Computed values

In experiments on SnS2 (P63mc), a = 3.65, c = 11.8 Å (berndtite-4H). In experiments on SnS2 (hexagonal, P-3m1), the density is 4.5 g/cm³. At the r²SCAN+D3(BJ) level, 4H-tin disulfide in P63mc shows a cell parameter a of 3.658 Å, a unit cell dimension c of 11.90 Å, a mass density of 4.403 g/cm³, an average distance from each atom to its closest neighbor of 2.568 Å, a minimum distance from S to its nearest neighbors of 2.568 Å and a longest center-to-vertex distance in the S coordination polyhedron of 2.569 Å.

As measured, unstrained PdTe (NiAs type, P63/mmc) has a = 4.127 Å. As measured, unstrained PdTe (kotulskite, nickeline type, P63/mmc) has a density of 9.18 g/cm³. At the DFT-r2SCAN level, kotulskite (palladium monotelluride) (-2.25% [0001] uniaxial strain) shows a cell parameter a of 4.214 Å, a unit cell dimension c of 5.607 Å, a mass density of 9.012 g/cm³, an average distance from each atom to its closest neighbor of 2.806 Å, a minimum distance from Pd to its nearest neighbors of 2.803 Å and a longest center-to-vertex distance in the Pd coordination polyhedron of 2.808 Å.

At the DFT-PBEsol level, rhombohedral SrSb2SnO6 in R3 (+4.5% [0001] uniaxial strain) shows a cell parameter a of 6.005 Å, a mass density of 5.132 g/cm³, an average distance from each atom to its closest neighbor of 2.056 Å, a minimum distance from O to its nearest neighbors of 1.993 Å, a longest center-to-vertex distance in the O coordination polyhedron of 2.348 Å and an average transverse strain of -0.175 %.

At the DFT-r2SCAN level, cubic Cu2ScMg in Fm-3m (ε_biax = +2% in the (111) plane) shows a cell parameter a of 6.409 Å, a mass density of 4.956 g/cm³, an average distance from each atom to its closest neighbor of 2.711 Å, a minimum distance from Cu to its nearest neighbors of 2.703 Å, a longest center-to-vertex distance in the Cu coordination polyhedron of 2.799 Å and an out-of-plane strain ε_⊥ for the (111) orientation of -1.109 %.

At the DFT-r2SCAN level, tetragonal ZnSr2Te2F2 in P-4m2 shows a cell parameter a of 4.242 Å, a unit cell dimension c of 9.341 Å, a mass density of 5.275 g/cm³, an average distance from each atom to its closest neighbor of 2.574 Å, a minimum distance from Te to its nearest neighbors of 2.665 Å and a longest center-to-vertex distance in the Te coordination polyhedron of 2.665 Å.

At the DFT-r2SCAN level, orthorhombic NiNb5 in Cmmm (at a pressure of 20 GPa) shows a cell parameter a of 4.422 Å, a cell parameter along the b axis of 12.95 Å, a unit cell dimension c of 3.203 Å, a mass density of 9.475 g/cm³, an average distance from each atom to its closest neighbor of 2.643 Å and a minimum distance from Ni to its nearest neighbors of 2.643 Å.

As measured, unstrained TaN (ε, hexagonal, P-62m) has a = 5.185, c = 2.908 Å (powder, Debye-Scherrer X-ray diffraction) and a density of 13800 kg/m³. At the DFT-r2SCAN level, TaN in P-62m (-0.8% biaxial strain in the (0001) plane) shows a cell parameter a of 5.159 Å, a unit cell dimension c of 2.920 Å, a mass density of 14.43 g/cm³, an average distance from each atom to its closest neighbor of 2.072 Å, a minimum distance from Ta to its nearest neighbors of 2.029 Å and a longest center-to-vertex distance in the Ta coordination polyhedron of 2.157 Å.

At the DFT-r2SCAN level, Sc2SnO2 in I4/mmm shows a cell parameter a of 3.578 Å, a unit cell dimension c of 13.32 Å, a mass density of 4.686 g/cm³, an average distance from each atom to its closest neighbor of 2.331 Å and a mean separation ⟨d⟩ between tin and its 20 closest neighbors of 3.600 Å.

At the r²SCAN+rVV10 level, trigonal Ti2S2SeTe in P3m1 shows a cell parameter a of 3.516 Å, a unit cell dimension c of 12.22 Å, a mass density of 4.652 g/cm³ and an average distance from each atom to its closest neighbor of 2.520 Å.

At the DFT-r2SCAN level, tetragonal VNi2AgS4 in P-42m (-1.2% [110] uniaxial strain) shows a cell parameter a of 5.328 Å, a unit cell dimension c of 5.817 Å, a mass density of 4.068 g/cm³, an average distance from each atom to its closest neighbor of 2.253 Å, a minimum distance from Ni to its nearest neighbors of 2.222 Å and a longest center-to-vertex distance in the Ni coordination polyhedron of 2.223 Å.

According to DFT-r2SCAN, rhombohedral Sn4MgSe5 in R-3m (ε_biax = -1% in the (0001) plane) has a cell parameter a of 4.143 Å, a unit cell dimension c of 52.09 Å, a mass density of 5.750 g/cm³, an average distance from each atom to its closest neighbor of 2.931 Å, a minimum distance from Sn to its nearest neighbors of 2.981 Å and a longest center-to-vertex distance in the Sn coordination polyhedron of 3.026 Å.

According to DFT-r2SCAN, hexagonal Nb4Se3S in P-6m2 (at a pressure of 10 GPa) has a cell parameter a of 6.678 Å, a unit cell dimension c of 3.409 Å, a mass density of 8.081 g/cm³, an average distance from each atom to its closest neighbor of 2.516 Å, a minimum distance from Se to its nearest neighbors of 2.595 Å and a longest center-to-vertex distance in the Se coordination polyhedron of 2.638 Å.

At the DFT-PBEsol level, tetragonal Cu2Co3W in P4/mmm shows a cell parameter a of 2.632 Å, a unit cell dimension c of 9.992 Å, a mass density of 11.70 g/cm³, an average distance from each atom to its closest neighbor of 2.480 Å and a mean separation ⟨d⟩ between copper and its 8 closest neighbors of 2.465 Å.

At the r²SCAN+D3(BJ) level, trigonal PtHf2S5Se in P3m1 (+2% [1-100] uniaxial strain) shows a cell parameter a of 3.667 Å, a unit cell dimension c of 17.00 Å, a mass density of 6.718 g/cm³, an average distance from each atom to its closest neighbor of 2.504 Å, a minimum distance from Se to its nearest neighbors of 2.651 Å and a longest center-to-vertex distance in the Se coordination polyhedron of 2.671 Å.

At the rVV10 level, trigonal ZrHf2S4Te2 in P3m1 shows a cell parameter a of 3.775 Å, a unit cell dimension c of 18.63 Å, a mass density of 6.006 g/cm³ and an average distance from each atom to its closest neighbor of 2.653 Å.

According to DFT-r2SCAN, ScZn3InO6 in R3m has a cell parameter a of 3.357 Å, a unit cell dimension c of 41.91 Å, a mass density of 5.505 g/cm³, an average distance from each atom to its closest neighbor of 1.989 Å, a minimum distance from O to its nearest neighbors of 1.938 Å and a longest center-to-vertex distance in the O coordination polyhedron of 2.200 Å.

According to DFT-r2SCAN, RbScTe2 in R3m has a cell parameter a of 4.318 Å, a unit cell dimension c of 25.58 Å, a mass density of 4.652 g/cm³, an average distance from each atom to its closest neighbor of 3.130 Å and a mean separation ⟨d⟩ between rubidium and its 6 closest neighbors of 3.637 Å.

According to DFT-r2SCAN, orthorhombic Ag2Sr2AsPO8 in Amm2 (+1% [010] uniaxial strain) has a cell parameter a of 7.142 Å, a cell parameter along the b axis of 6.043 Å, a unit cell dimension c of 9.533 Å, a mass density of 5.044 g/cm³, an average distance from each atom to its closest neighbor of 1.841 Å and a minimum distance from Ag to its nearest neighbors of 2.286 Å.

According to DFT-r2SCAN, tetragonal Pt3Sc2Ca in P4/mmm has a cell parameter a of 3.316 Å, a unit cell dimension c of 10.28 Å, a mass density of 10.50 g/cm³ and an average distance from each atom to its closest neighbor of 2.832 Å.

Experiment gives MgO (Fm-3m) a = 4.2 Å (periclase, fully sintered) and a density of 3.58 g/cm³ (magnesia). According to DFT-r2SCAN, B1 magnesium oxide has a cell parameter a of 4.195 Å, a mass density of 3.627 g/cm³, an average distance from each atom to its closest neighbor of 2.097 Å and a mean separation ⟨d⟩ between magnesium and its 6 closest neighbors of 2.097 Å.

At the DFT-r2SCAN level, hexagonal Ag3Pd in P63/mmc shows a cell parameter a of 5.724 Å, a unit cell dimension c of 4.686 Å, a mass density of 10.74 g/cm³ and an average distance from each atom to its closest neighbor of 2.845 Å.

As measured, Bi2O2Te (I4/mmm) has a = 3.98, c = 12.7 Å (tetragonal layered). According to DFT-HSE06, tetragonal bismuth oxytelluride in I4/mmm has a cell parameter a of 3.967 Å, a unit cell dimension c of 12.76 Å, a mass density of 9.554 g/cm³, an average distance from each atom to its closest neighbor of 2.549 Å and a mean separation ⟨d⟩ between tellurium and its 22 closest neighbors of 3.734 Å.

At the DFT-r2SCAN level, Sr3MgIn2 in P4/mmm shows a cell parameter a of 4.069 Å, a unit cell dimension c of 12.52 Å, a mass density of 4.140 g/cm³ and an average distance from each atom to its closest neighbor of 3.519 Å.

At the DFT-r2SCAN level, orthorhombic Ni5Ti in Cmmm shows a cell parameter a of 3.530 Å, a cell parameter along the b axis of 10.56 Å, a unit cell dimension c of 3.562 Å, a mass density of 8.534 g/cm³, an average distance from each atom to its closest neighbor of 2.472 Å and a minimum distance from Ni to its nearest neighbors of 2.439 Å.